Simulation summary

PBEsol run on Hf4Ta2TiZrGe4 in Pmm2 finished: mean atomic volume = 18 Å³ per atom
HSE06 run on Bi2Zr3Sb in Cmcm finished: mean atomic volume = 24 Å³ per atom
CHGNet 0.3.0 (machine-learned potential) run on MoW3O12 in Pmm2, at 8 GPa finished: mean atomic volume = 14 Å³ per atom
r2SCAN run on Cu2CeCd in P63/mmc (remark: doubtful) finished: mean atomic volume = 20 Å³ per atom
MACE-MPA-0 (machine-learned potential) run on Ni2GdP2 in I4/mmm, +0.8% uniaxial strain along [100] finished: mean atomic volume = 14 Å³ per atom
SevenNet-l3i5 (machine-learned potential) run on TlMoOF2 in P4/mmm finished: mean atomic volume = 16 Å³ per atom
PET-MAD-S 1.6 (machine-learned potential) run on BaPbBi2 in Cmcm finished: mean atomic volume = 37 Å³ per atom
MACE-MPA-0 (machine-learned potential) run on CuRu9Fe2 in P4/mmm, -0.75% biaxial strain in the (001) plane finished: mean atomic volume = 13 Å³ per atom
rMS-RPBEl run on AlAg2Ca3 in P4/mmm finished: mean atomic volume = 27 Å³ per atom
CHGNet 0.3.0 (machine-learned potential) run on CoMn in P3m1, +1.2% biaxial strain in the (10-10) plane finished: mean atomic volume = 11 Å³ per atom
r2SCAN run on GaSe2 in P1 finished: mean atomic volume = 26 Å³ per atom
rev-vdW-DF2 run on Ga2AlN2Sb in P63mc, at 1 GPa finished: mean atomic volume = 16 Å³ per atom
r2SCAN run on AlBi2TiO6 in R3 finished: mean atomic volume = 12 Å³ per atom
PBEsol run on AlGaMgS3Se in Cm finished: mean atomic volume = 22 Å³ per atom
rev-vdW-DF2 run on rhombohedral Bi2Se3 in R-3m, +1.5% uniaxial strain along [1-100] finished: mean atomic volume = 29 Å³ per atom [experiment: unstrained Bi2Se3 (R-3m): volume = 28.38 Å³/atom (diffraction)]
SevenNet-0 (machine-learned potential) run on Pd2Si in P-62m finished: mean atomic volume = 15 Å³ per atom [experiment: volume = 13.94 Å³/atom (diffraction)]
PBEsol run on zircon-type scandium vanadate in I41/amd, -3% biaxial strain in the (110) plane finished: mean atomic volume = 11 Å³ per atom [experiment: unstrained ScVO4 (I41/amd): volume = 11.79 Å³/atom (296 K, diffraction)]
SevenNet-l3i5 (machine-learned potential) run on Bi2HgBa2 in Ibam finished: mean atomic volume = 41 Å³ per atom
r2SCAN run on MoPSb in Cmc21, -0.8% biaxial strain in the (100) plane finished: mean atomic volume = 18 Å³ per atom
SevenNet-0 (machine-learned potential) run on HfMg2AsO6 in R3 finished: mean atomic volume = 12 Å³ per atom
PBEsol run on RuFe2Cr in I-4m2 (remark: doubtful) finished: mean atomic volume = 11 Å³ per atom
r2SCAN run on simple cubic silicon, +0.75% biaxial strain in the (001) plane (remark: doubtful: the k-mesh, or the interpolation on it, may be too coarse) finished: mean atomic volume = 16 Å³ per atom [experiment: unstrained Si (Fd-3m): volume = 20.02 Å³/atom (300 K, diffraction)]
r2SCAN run on UYO4 in P4/mmm, +2.4% biaxial strain in the (001) plane finished: mean atomic volume = 13 Å³ per atom
PET-OMAD-S (machine-learned potential) run on cubic double perovskite strontium aluminum niobate, +1.2% uniaxial strain along [111] finished: mean atomic volume = 12 Å³ per atom
r2SCAN run on VBaO2H in P4/mmm finished: mean atomic volume = 13 Å³ per atom
PBEsol run on TaLaBa2O6 in C2/m, -1% uniaxial strain along [100] finished: mean atomic volume = 16 Å³ per atom
r2SCAN run on AgCo2S4 in Fd-3m finished: mean atomic volume = 16 Å³ per atom
LDA run on rock-salt cadmium oxide finished: mean atomic volume = 13 Å³ per atom [experiment: volume = 12.94 Å³/atom (diffraction)]
GFN1-xTB (tight binding) run on SnGe5 in P21/m, +1% biaxial strain in the (001) plane finished: mean atomic volume = 26 Å³ per atom
HISS run on CuNi2Sc3 in P-3m1, -2.4% biaxial strain in the (0001) plane finished: mean atomic volume = 16 Å³ per atom
HSE06 run on RbPbBr3 in R-3c finished: mean atomic volume = 40 Å³ per atom
SevenNet-0 (machine-learned potential) run on CeCoNiAs2 in P4/nmm, -1.2% uniaxial strain along [110] finished: mean atomic volume = 16 Å³ per atom